Calculated properties

Ca2YSnN (space group P4/mmm)
functional: hybrid DFT (HSE06)
calculated band gap: 0.00 eV

Gd2ZnPo2O6(SO4)2 (space group P-1)
functional: hybrid DFT (HSE06)
calculated band gap: 5.44 eV

Sc2SeS2 (space group Immm)
functional: hybrid DFT (HSE06)
calculated band gap: 2.12 eV

Gd2O2ICl (space group P4mm)
functional: r2SCAN+rVV10
calculated band gap: 3.48 eV

SrMnO3 (strontium manganese trioxide) (space group Pm-3m)
functional: hybrid DFT (HSE06)
calculated band gap: 1.90 eV
lab value: SrMnO3 (4H hexagonal perovskite, P63/mmc): band gap 2.5 eV (film, UV-Vis transmission)

MgFeNi2C (space group P4/mmm)
functional: hybrid DFT (HSE06)
calculated band gap: 0.00 eV

K2NaRhCl6 (space group P-3m1)
functional: hybrid DFT (HSE06)
calculated band gap: 3.43 eV

C30H28CuN8O6S2 (space group P-1)
functional: r2SCAN+rVV10
calculated band gap: 1.65 eV

CsMgP (space group P4/nmm)
functional: hybrid DFT (HSE06)
calculated band gap: 1.96 eV

Sr2RhRuO8 (space group P1)
functional: DFT (r2SCAN)
calculated band gap: 0.40 eV

Ag3SbS4 (space group Pmn2_1)
functional: hybrid DFT (HSE06)
calculated band gap: 1.19 eV

LiTaF6 (lithium hexafluorotantalate) (space group R-3)
functional: hybrid DFT (HSE06)
calculated band gap: 8.66 eV

CuInCrTe3 (space group P2_1/m)
functional: r2SCAN+rVV10
calculated band gap: 0.00 eV

C9H17NO6 (space group P2_1)
functional: r2SCAN+rVV10
calculated band gap: 5.18 eV

Rb2Na(O2)4 (space group C2/m)
functional: hybrid DFT (HSE06)
calculated band gap: 0.00 eV

SrCo2GeN (space group Cmcm)
functional: DFT (r2SCAN)
calculated band gap: 0.00 eV

calcium metagermanate wollastonite
functional: GW (G0W0 from r2SCAN)
calculated band gap: 6.58 eV

KTlTcF6 (space group P-31c)
functional: hybrid DFT (HSE06)
calculated band gap: 4.31 eV

NiNpMoO6 (space group P-31c)
functional: hybrid DFT (HSE06)
calculated band gap: 1.03 eV

Pt5Ag3 (space group Amm2)
functional: DFT (r2SCAN)
calculated band gap: 0.00 eV

MnF2 (manganous fluoride) (space group P4_2/nmc)
functional: r2SCAN+U
calculated band gap: 4.06 eV
lab value: MnF2 (phase not stated): band gap 9.9 eV (polymorph uncertain)

K3Tl5Br8 (space group R-3m)
functional: hybrid DFT (HSE06)
calculated band gap: 3.23 eV

C21H15FO2S (space group P21)
functional: hybrid DFT (HSE06)
calculated band gap: 3.57 eV

BaEuAu2As2 (space group P-3m1)
functional: hybrid DFT (HSE06)
calculated band gap: 0.00 eV